Calculated properties

Ga2PAs (space group #8) | DFT-PBEsol (remark: doubtful) | ε∞ (isotropic average): 12.07 | long-wavelength index of refraction (isotropic average): 3.474
C4H10Cl2N10Zn (space group C2/c), +2.4% biaxial strain in the (001) plane | HSE06+D3 | V/N: 11.4 Å3/atom; vs experimental value: unstrained C4H10Cl2N10Zn (C2/c): volume = 11.06 Å³/atom (120 K, diffraction)
MgCa2Si2Se7 (space group #113) | DFT-r2SCAN | hole effective mass mh* harmonically averaged over directions: 2.753 mₑ | median ħω of optical transitions: 6.133 eV
TaHfTeSSe2 (space group #12), biaxially strained by -0.8% in the (010) plane | DFT (LDA) | electronic DOS in a window of about ±0.4 eV centered on the Fermi energy: 0.412 states/eV per atom